First-principles data

* potassium chromate (space group #62): HSE06 with independent particles, at long wavelengths long-wave birefringence by independent particles on HSE06's bands 0.020, long-wave refractive index by independent particles on HSE06's bands 1.81; vs expt.: refractive index 1.722 (tarapacaite, α, orthorhombic, single crystal, at 589 nm)
* LiCaP (space group #62): DFT-r2SCAN lattice thermal conductivity along a at 300 K by the Boltzmann equation in r2SCAN 4.83 W/(m K), lattice thermal conductivity along b at 300 K by the Boltzmann equation in r2SCAN 5.76 W/(m K), lattice thermal conductivity along c at 300 K by the Boltzmann equation in r2SCAN 3.48 W/(m K), free path beyond which half of the heat is carried at 300 K by the Boltzmann equation in r2SCAN 21.6 nm, mean lattice thermal conductivity with one isotope of each element at 300 K by the Boltzmann equation in r2SCAN 4.77 W/(m K), share of the heat-carrying phonons' scattering that is by four-phonon collisions at 300 K by the Boltzmann equation in r2SCAN 6.0 %
* Mg₅SeS₄ (space group #139): r2SCAN with the gap of HSE06, with independent particles highest principal refractive index at 532 nm 2.36
* Fe₃Ge (space group #221): r2SCAN, for the best-conducting or the mean polarisation (remark: above a zero of ε1 at 3.94 eV that is too damped to count) energy of the lowest plasmon for the best-conducting or the mean polarisation 18.57 eV
* β-sodium aluminate: Boltzmann equation in r2SCAN share of the lattice thermal conductivity that is tunnelling between modes at 300 K by the Boltzmann equation in r2SCAN 5.77 %, ratio of the best direction's lattice thermal conductivity to the worst's at 300 K by the Boltzmann equation in r2SCAN 1.42, lattice thermal conductivity in its worst direction at 300 K by the Boltzmann equation in r2SCAN 7.53 W/(m K), mean width of the phonons, as a share of their frequency, at 300 K by the Boltzmann equation in r2SCAN 1.76 %, mean lattice thermal conductivity in r2SCAN at 300 K 8.98 W/(m K)
* CuPt-ordered GaAlAs2 (space group R3m): HSEsol electronic permittivity 9.45, lowest optical vibration at Γ 69 cm⁻¹, highest vibration at Γ, with the longitudinal shift 395 cm⁻¹
* Ta₅W (space group #12): DFT-r2SCAN shear modulus 73 GPa, Young's modulus 198 GPa
* YNi₂Ga₂ (space group #139): r2SCAN+rVV10 volume 16.0 Å³/atom
* Fe₅(PO₄)₄ (space group #2): r2SCAN+U volume 11.7 Å³/atom
* Sm3Ga2Sn3 (space group Cmcm), (010) surface: DFT-r2SCAN surface energy 0.92 J/m2
* Na2Zn3Al (space group R-3m): DFT-r2SCAN mean screening shift of Al 2p3/2 -0.17 eV
* MgZn₃O₄ (space group #8): DFT-HSE06 lattice thermal conductivity in its best direction at 300 K by the Boltzmann equation in HSE06 36.49 W/(m K)
* orthorhombic germanium selenide: r2SCAN+rVV10 lattice thermal conductivity along a at 300 K by the Boltzmann equation in r2SCAN 1.40 W/(m K), lattice thermal conductivity along b at 300 K by the Boltzmann equation in r2SCAN 8.93 W/(m K), lattice thermal conductivity along c at 300 K by the Boltzmann equation in r2SCAN 3.67 W/(m K), free path beyond which half of the heat is carried at 300 K by the Boltzmann equation in r2SCAN 24.0 nm, mean lattice thermal conductivity with one isotope of each element at 300 K by the Boltzmann equation in r2SCAN 4.90 W/(m K), share of the heat-carrying phonons' scattering that is by four-phonon collisions at 300 K by the Boltzmann equation in r2SCAN 12.0 %; vs expt.: thermal conductivity 2.5 W/(m K) (300 K), thermal conductivity 1.57 W/(m K) (polycrystal, 94% dense, 300 K, laser flash)
* Ti₃NbC (space group #12), (010) surface: DFT-r2SCAN surface energy 2.00 J/m2
* barium zinc tungstate (space group #225): r2SCAN0 calculated band gap 5.65 eV
* 1:2 ordered perovskite barium magnesium tantalate: DFT-r2SCAN lattice thermal conductivity along a at 300 K by the Boltzmann equation in r2SCAN 6.40 W/(m K), lattice thermal conductivity along b at 300 K by the Boltzmann equation in r2SCAN 6.40 W/(m K), lattice thermal conductivity along c at 300 K by the Boltzmann equation in r2SCAN 5.55 W/(m K), free path beyond which half of the heat is carried at 300 K by the Boltzmann equation in r2SCAN 28.1 nm, mean lattice thermal conductivity with one isotope of each element at 300 K by the Boltzmann equation in r2SCAN 6.15 W/(m K), share of the heat-carrying phonons' scattering that is by four-phonon collisions at 300 K by the Boltzmann equation in r2SCAN 5.0 %
* K₃SbSe₃ (space group #198): DFT-HSE06 calculated least direct gap 3.15 eV
* Hf₃SiN (space group #63): the bands' velocities (r2SCAN, with PBEsol's spin-orbit correction) plasma energy in r2SCAN, with any correction for spin-orbit coupling 3.40 eV
* SrCd₂O₃ (space group #63): DFT-r2SCAN lattice thermal conductivity along a at 300 K by the Boltzmann equation in r2SCAN 3.59 W/(m K), lattice thermal conductivity along b at 300 K by the Boltzmann equation in r2SCAN 3.98 W/(m K), lattice thermal conductivity along c at 300 K by the Boltzmann equation in r2SCAN 8.36 W/(m K), free path beyond which half of the heat is carried at 300 K by the Boltzmann equation in r2SCAN 29.9 nm, mean lattice thermal conductivity with one isotope of each element at 300 K by the Boltzmann equation in r2SCAN 5.34 W/(m K), share of the heat-carrying phonons' scattering that is by four-phonon collisions at 300 K by the Boltzmann equation in r2SCAN 13.9 %
* Tl2PdF6 (space group Fm-3m): r2SCAN+rVV10 bulk modulus 28 GPa
* La₃BiO₂ (space group #139): DFT-r2SCAN net moment 0.00 μB/atom
* CdAlSbSe (space group #31): DFT-HSE06 calculated band gap 1.48 eV
* MgCdGe₂P₄ (space group #82): r2SCAN's bands fitted to HSE06's (with spin-orbit coupling) band gap of the bands used, in HSE06 with spin-orbit coupling 2.14 eV
* Ag₈Au₃ (space group #12), (113) surface: DFT-r2SCAN work function 4.57 eV
* V₄Co₂N (space group #227): DFT-r2SCAN shear modulus 124 GPa, Young's modulus 317 GPa
* Ag₂CdGeS₄ (space group #31): DFT-r2SCAN lattice thermal conductivity along a at 300 K by the Boltzmann equation in r2SCAN 0.89 W/(m K), lattice thermal conductivity along b at 300 K by the Boltzmann equation in r2SCAN 0.58 W/(m K), lattice thermal conductivity along c at 300 K by the Boltzmann equation in r2SCAN 0.69 W/(m K), free path beyond which half of the heat is carried at 300 K by the Boltzmann equation in r2SCAN 26.2 nm, mean lattice thermal conductivity with one isotope of each element at 300 K by the Boltzmann equation in r2SCAN 0.73 W/(m K), share of the heat-carrying phonons' scattering that is by four-phonon collisions at 300 K by the Boltzmann equation in r2SCAN 27.0 %
* bismuth silicon oxide (space group #197): r2SCAN+rVV10 net moment 0.00 μB/atom
* Pr₂Pt₂In (space group #127): DFT-PBEsol density 11.13 g/cm³, energy above competing phases 35 meV/atom, states at Fermi level 0.63 per eV per atom
* Ba₃Lu₂O₆ (space group #64): DFT-HSE06 energy of formation -3.06 eV/atom
* SnAsS (space group #2): r2SCAN+rVV10 lattice thermal conductivity in its best direction at 300 K by the Boltzmann equation in r2SCAN 6.26 W/(m K)
* ZnBeSi₂N₄ (space group #7), (210) surface: DFT-r2SCAN surface energy 2.29 J/m2
* Mg₃Ga₃Al (space group #44), (010) surface: DFT-r2SCAN work function 4.09 eV